DFT results

formula  space group  system  theory  remark  result  observed
CdHgZn3S5  R3m  +1.6% biaxial strain in the (0001) plane, other dimensions held  r²SCAN  -  avg. NN distance rNN 2.405 Å; min. Cd–1NN distance 2.518 Å; longest Cd bond length in the first coordination shell 2.538 Å  -
tetragonal strontium hafnium titanium oxide (Sr2HfTiO6)  I4/m, tetragonal  -  r²SCAN+rVV10  doubtful  directionally averaged hole effective mass (harmonic mean) 1.905 mₑ  -
1T-NbSe2  -  -  GFN1-xTB (tight binding)  -  elastic tensor component C13 62.28 GPa; elastic tensor component C33 183.6 GPa; elastic tensor component C44 40.19 GPa; ν (Hill average) 0.321  -
ε-GaTe  P-6m2, hexagonal  -  PBE+D3  -  directionally averaged hole effective mass (harmonic mean) 0.130 mₑ  GaTe (C2/m): hole mass = 0.6 m_e (single crystal, density-of-states mass from a fit to Hall data)
hexagonal SiGe  P6_3/mmc, hexagonal  -  AM05  -  N(E) within ~0.2 eV of EF 0.357 states/eV per atom; relative energy E_rel (reference: Cm structure) 261.0 meV per atom  -
tetragonal Al3NSb2  I-4m2, tetragonal  -  HSE  -  computed Eg 0.0 eV  -
antifluorite Na2Se  Fm-3m  -  HSE06@PBE  -  computed minimum direct band gap 2.959 eV  -
GeBi3SbTe7  P3m1  +2.4% biaxial strain in the (0001) plane, other dimensions held  rev-vdW-DF2  -  directionally averaged hole effective mass (harmonic mean) 0.109 mₑ; total energy per atom referenced to zero strain 10.41 meV per atom; average in-plane stress (tensile positive) 2.012 GPa  -
tetragonal strontium tin zirconium oxide (SrSnZr2O6)  P4/mmm, tetragonal  -  r²SCAN  -  computed minimum direct band gap 3.323 eV  -
trigonal titanium oxide (TiO2)  P3_121, trigonal  +0.75% [0001] uniaxial strain  MACE-MPA-0 (machine-learned potential)  -  total energy per atom referenced to zero strain 0.151 meV per atom; axial stress under uniaxial loading (tensile positive) 0.335 GPa  -
ReVS2Se2  P3m1  -  GGA-PBE  doubtful: it includes the strain energy of another functional's geometry  formation energy -0.5 eV per atom  -
Pb2HfTiO6  P4/mmm  -  GGA-PBE  -  cell volume per atom 14 A^3/atom  -
NbReS4  -  sheet  LDA  doubtful: it includes the strain energy of another functional's geometry  formation energy -1.0 eV per atom  -
trigonal CdZnSSe  P3m1, trigonal  +0.75% (0001) biaxial strain  PBEsol+D3(BJ)  -  conduction-band effective mass 0.10 mₑ  -
Sr2InVS6  Pmm2  -  PET-OMAD-S (machine-learned potential)  without LO-TO splitting  highest-frequency Γ mode without LO–TO splitting 453 1/cm  -
Ti2Nb3MoN6  Cm  -  GGA-PBEsol  -  N(E) within ~0.4 eV of EF 0.436 states/eV per atom  -